Simulation summary

Q: What does r2SCAN give for PbVP2O8 (space group C2/c)?
A: The largest atomic spin magnetic moment is 1.010 μ_B.

Task: estimate the HSE06 result for 4H-barium manganite (remark: not the ground state).
Answer: largest atomic spin magnetic moment 2.947 μ_B
In experiments on BaMnO3 (P63cm), the ordered moment is 1.31 μB (for Mn, at 1.7 K, by neutron diffraction, on a powder).

Q: What does PBE give for lanthanum scandium titanium oxide (La$_{2}$ScTiO$_{6}$) (space group P4/mmm) (external pressure of 3 GPa) (remark: doubtful)?
A: The largest atomic spin magnetic moment is 0.221 μ_B.

Task: estimate the PBEsol result for 4H-BaSrMn$_{2}$O$_{6}$ (+3% (0001) biaxial strain, out-of-plane dimension fixed) (remark: not the ground state).
Answer: largest atomic spin magnetic moment 2.670 μ_B and direction-averaged in-plane stress σ$_{ip}$ (positive for tension) 8.223 GPa

Task: estimate the r2SCAN result for manganese iron niobium oxide (Mn$_{2}$Fe$_{2}$Nb$_{2}$O$_{9}$) (space group P$\bar{3}$c1).
Answer: largest atomic spin magnetic moment 4.490 μ_B

Task: estimate the PBE+U result for gadolinium gallium boride (GdGaB$_{4}$) (space group Cmmm).
Answer: largest atomic spin magnetic moment 6.870 μ_B

Task: estimate the PBE+U result for manganese zinc oxide (MnZn$_{2}$O$_{3}$) (space group Immm).
Answer: largest atomic spin magnetic moment 4.590 μ_B

Task: estimate the PBE result for Mn2V4Si3Ge2 (space group Ibam).
Answer: largest atomic spin magnetic moment 2.020 μ_B

Task: estimate the LAK result for cadmium cobalt oxide (CdCoO$_{2}$) (space group P$\bar{4}$m2).
Answer: largest atomic spin magnetic moment 2.580 μ_B

Q: What does PBE give for vanadium cobalt phosphide (V$_{2}$CoP) (space group I$\bar{4}$)?
A: The largest atomic spin magnetic moment is 0.000 μ_B.

Task: estimate the PBE+U result for Na6TiMn2F18 (space group P-3m1).
Answer: largest atomic spin magnetic moment 2.970 μ_B

Task: estimate the r2SCAN result for cesium magnesium nickel fluoride (Cs$_{4}$MgNi$_{3}$F$_{12}$) (space group R$\bar{3}$m).
Answer: largest atomic spin magnetic moment 1.760 μ_B

Q: What does PBE give for Y2Fe3Co4B3 (space group P6/mmm)?
A: The largest atomic spin magnetic moment is 1.640 μ_B.

Q: What does PBE give for intermetallic Co$_{6}$CuSn$_{4}$ (space group R$\bar{3}$m)?
A: The largest atomic spin magnetic moment is 0.860 μ_B.

Q: What does SCAN give for potassium chromium selenide (KCrSe$_{2}$) (space group R$\bar{3}$m)?
A: The largest atomic spin magnetic moment is 3.137 μ_B.

Task: estimate the WC result for cadmium manganese sulfide (Cd$_{4}$MnS$_{5}$) (space group R3m) (under biaxial strain of -3% in the (0001) plane).
Answer: largest atomic spin magnetic moment 4.570 μ_B, total energy per atom referenced to zero strain 13.16 meV atom⁻¹ and direction-averaged in-plane stress σ$_{ip}$ (positive for tension) -2.904 GPa

Q: What does r2SCAN give for cobalt titanium fluoride (CoTiF$_{6}$) (space group Fm$\bar{3}$m) (under biaxial strain of -3% in the (001) plane) (remark: not the ground state)?
A: The largest atomic spin magnetic moment is 2.573 μ_B and the direction-averaged in-plane stress σ$_{ip}$ (positive for tension) is -9.163 GPa.

Q: What does PBE+U give for K$_{3}$FeAs$_{2}$O$_{8}$ (space group C2/c)?
A: The largest atomic spin magnetic moment is 4.340 μ_B.

Q: What does HSE03 give for cesium lithium cobalt fluoride (CsLiCoF$_{4}$) (space group P4/mmm) (external pressure of 4.5 GPa)?
A: The largest atomic spin magnetic moment is 2.570 μ_B.

Q: What does PW91 give for NiAs$_{2}$O$_{6}$ (space group P$\bar{3}$1m) (+2% (0001) biaxial strain, out-of-plane dimension fixed)?
A: The largest atomic spin magnetic moment is 1.642 μ_B.
When unstrained NiAs2O6 (P-31m) is measured, the ordered moment is 2.11 μB (for Ni, neutron powder diffraction).

Q: What does PBEsol+U give for cadmium manganese zinc sulfide (Cd$_{2}$MnZnS$_{4}$) (space group Cm)?
A: The largest atomic spin magnetic moment is 4.264 μ_B.

Task: estimate the PBE result for an isolated sheet of V$_{3}$GeSe$_{8}$ (biaxially strained in plane by +2.4%).
Answer: largest atomic spin magnetic moment 0.898 μ_B, total energy per atom referenced to zero strain 8.702 meV atom⁻¹ and average in-plane stress (tensile positive) 1.601 N/m

Task: estimate the PBE+U result for lead iron tantalum oxide (Pb$_{2}$FeTa$_{6}$O$_{18}$) (space group Cm).
Answer: largest atomic spin magnetic moment 3.740 μ_B

Q: What does r2SCAN give for Li4V5Cr3O16 (space group Cm)?
A: The largest atomic spin magnetic moment is 2.860 μ_B.

Task: estimate the PBE+U result for Li4MnO4 (space group Cmcm).
Answer: largest atomic spin magnetic moment 2.980 μ_B

Task: estimate the r2SCAN result for strontium manganese oxide (SrMn$_{3}$O$_{6}$) (space group C2/m).
Answer: largest atomic spin magnetic moment 3.630 μ_B

Task: estimate the r2SCAN result for silver chromium oxide (Ag$_{2}$Cr$_{9}$O$_{19}$) (space group C2/m).
Answer: largest atomic spin magnetic moment 2.550 μ_B

Task: estimate the LDA result for manganese cadmium telluride (MnCdTe$_{2}$) (space group R3m) (external pressure of 0.5 GPa) (remark: not the ground state).
Answer: largest atomic spin magnetic moment 4.724 μ_B

Q: What does PBE give for NiCrO4 (space group Cmcm) (-0.5% uniaxial strain along [100])?
A: The largest atomic spin magnetic moment is 1.483 μ_B.

Q: What does r2SCAN give for manganese cobalt iron oxide (MnCoFe$_{4}$O$_{8}$) (space group F$\bar{4}$3m)?
A: The largest atomic spin magnetic moment is 4.260 μ_B.

Q: What does PBE+U give for HgCrSbO4 (space group Pnma)?
A: The largest atomic spin magnetic moment is 3.670 μ_B.

Q: What does LDA+U give for Ba2Mn2OSe2F2 (space group I4/mmm) (spins alternating (101) planes)?
A: The largest atomic spin magnetic moment is 4.451 μ_B.